We ran HSE06 hybrid DFT on Al1 Sn3 Sr2 Zn4 [P4̄m2] and found that its average volume per atom is 23.6 Å^3/atom.

We ran PET-MAD-S 1.6 (machine-learned potential) on Ga1 Hf4 Sb2 Zr2 [Amm2] and found that its average volume per atom is 21.5 Å^3/atom.

When inverse perovskite Ba₃PbO is calculated with DFT-LDA, the average volume per atom is 31.0 Å^3/atom. Experiment gives it a volume of 32.54 Å³/atom (diffraction).

When S1 Sc1 Se1 [P1̄] is calculated with HSE06 hybrid DFT, the average volume per atom is 21.4 Å^3/atom.

We ran PET-OMat-S (machine-learned potential) on A15 V3As [Pm-3n] and found that its average volume per atom is 13.2 Å^3/atom.

When Ca1 H4 Rb2 [I4/mmm] is calculated with MACE-MPA-0+D3(BJ) (machine-learned potential), the average volume per atom is 20.4 Å^3/atom. As measured, it has a volume of 21.57 Å³/atom (diffraction).

We ran r2SCAN meta-GGA on Co3 Ni3 W2 [R32] and found that its average volume per atom is 11.6 Å^3/atom.

When Ca1 Ir2 Zr2 [Fmmm] is calculated with DFT-LDA, the average volume per atom is 21.3 Å^3/atom.

When orthorhombic LuFeO₃ is calculated with r2SCAN meta-GGA, the average volume per atom is 11.0 Å^3/atom. As measured, it has a volume of 10.94 Å³/atom (diffraction).

We ran MACE-MPA-0 (machine-learned potential) on Al1 Co1 Ir1 Ti1 [P4mm] and found that its average volume per atom is 13.4 Å^3/atom.

We ran r2SCAN meta-GGA on Mo1 Nb2 Ta8 W1 [I4/mmm] and found that its average volume per atom is 17.6 Å^3/atom.

When Y5TeSe5 [C2/m] is calculated with r2SCAN meta-GGA, the average volume per atom is 27.0 Å^3/atom.

When As1 P1 Si1 Zn1 [I2₁2₁2₁] is calculated with PET-OMAD-S (machine-learned potential), the average volume per atom is 20.0 Å^3/atom.

When Nb2 S6 W1 [C2/m] is calculated with r2SCAN+D3(BJ), the average volume per atom is 19.3 Å^3/atom.

We ran HSE06 hybrid DFT on Li6SnSi2F18 [P3] and found that its average volume per atom is 10.6 Å^3/atom.

When N3 Si2 Ti5 [Immm] is calculated with GGA-PBEsol, the average volume per atom is 11.8 Å^3/atom.